Calculated properties

CdMoTeO6 (P-421m) / DFT-HSE06 / energy of formation -1.5 eV/atom
monoclinic copper(II) fluoride (P2_1/c) / DFT (LDA) / energy of formation -1.6 eV/atom; vs measured: formation enthalpy = -542.7 kJ/mol (298 K)
eitelite Na2Mg(CO3)2 / revTPSS / energy of formation -1.9 eV/atom
GdNi (Cmcm) / HSEsol / energy of formation -0.3 eV/atom; vs measured: formation enthalpy = -60.6 kJ/mol (powder, direct synthesis calorimetry)
tetragonal red lead / optB88-vdW / energy of formation -1.2 eV/atom; vs measured: formation enthalpy = -718.6 kJ/mol (298 K, Kubaschewski thermochemical tables)
ScAu2 (I4/mmm) / r²SCAN+rVV10 / energy of formation -0.9 eV/atom; vs measured: formation enthalpy = -250.2 kJ/mol (high-temperature direct synthesis calorimetry)
LiSrAl3N4 (strontium lithium nitridoaluminate) (P-1) / BLYP / energy of formation -1.3 eV/atom
LiZnN (lithium zinc nitride) (F-43m) / revPBE / energy of formation -0.2 eV/atom; vs measured: formation enthalpy = -137 kJ/mol (powder, high-temperature oxide melt drop solution calorimetry)
isoferroplatinum (FePt3) / PET-OMATPES (a learned potential that was trained on r²SCAN), at its own relaxed structure and not DFT's / energy of formation -0.3 eV/atom; vs measured: formation enthalpy = -82.6 kJ/mol, or -0.214 eV per atom (give or take 0.024)
low-temperature germanium disulfide (Fdd2) / DFT-r2SCAN / energy of formation -0.4 eV/atom; vs measured: GeS2 (P21/c): formation enthalpy = -125 kJ/mol (at 298 K, by fluorine bomb calorimetry)
KInSe2 (C2/c) / SCAN / energy of formation -1.1 eV/atom
spinel Tm2CdS4 / SCAN / energy of formation -1.9 eV/atom
LaIn3 (Pm-3m) / DFT-PBE / energy of formation -0.5 eV/atom; vs measured: formation enthalpy = -49.94 kcal/mol (AuCu3 type, 298 K, DTA)
Zr2InC MAX phase (P63/mmc) / RPBE / energy of formation -0.7 eV/atom
Zn3As2 (zinc arsenide) (P4_2/nmc) / B3LYP / energy of formation -0.3 eV/atom; vs measured: formation enthalpy = -136 kJ/mol
NdPt2 (Fd-3m) / DFT-r2SCAN / energy of formation -1.1 eV/atom; vs measured: formation enthalpy = -293.8 kJ/mol (powder, direct synthesis calorimetry)
LiIn (Fd-3m) / r²SCANh / energy of formation -0.4 eV/atom
CaTaO2N (calcium tantalum oxynitride) (Pmc2_1) / vdW-DF-cx / energy of formation -2.6 eV/atom
zinc-blende indium phosphide (F-43m) / optB88-vdW / energy of formation -0.2 eV/atom; vs measured: formation enthalpy = -70.2 kJ/mol, or -0.364 eV per atom (give or take 0.023, from red phosphorus, at 298 K, by solution calorimetry in liquid tin)
sillenite-type bismuth silicon oxide / RPBE / energy of formation -1.2 eV/atom
L12 Fe3Pt (Pm-3m) / revPBE / energy of formation -0.1 eV/atom
hexagonal titanium diboride / HSEsol / energy of formation -1.2 eV/atom; vs measured: formation enthalpy = -72.7 kcal/mol (298 K, equilibrium N2 pressure)
Heusler Pd2ZrSn / PET-OMat (a learned potential that was trained on PBE), at its own relaxed structure and not DFT's / energy of formation -0.7 eV/atom
Cs3Bi2I6Cl3 (P-3m1) / MS2 / energy of formation -1.2 eV/atom
rock-salt EuTe (Fm-3m) / HSE06, corrected for spin-orbit coupling / energy of formation -1.9 eV/atom; vs measured: formation enthalpy = -389.9 kJ/mol (rock-salt, 298 K)
α′-NaV2O5 / RPBE / energy of formation -2.2 eV/atom
Rb2CuVS4 (Fddd) / rVV10 / energy of formation -1.1 eV/atom
cubic spinel zinc gallate / r²SCAN+D4 / energy of formation -2.1 eV/atom
NaInSe2 (R-3m) / BLYP / energy of formation -0.8 eV/atom
D03 Fe3Ga (Fm-3m) / rev-vdW-DF2 / energy of formation -0.1 eV/atom
LaTi2Al20 (Fd-3m) / r²SCAN+D3 / energy of formation -0.2 eV/atom
CuSO4 (copper sulfate) (Pnma) / r²SCAN+U / energy of formation -1.3 eV/atom; vs measured: formation enthalpy = -184 kcal/mol, or -1.3298 eV/atom (298 K, anhydrous crystalline)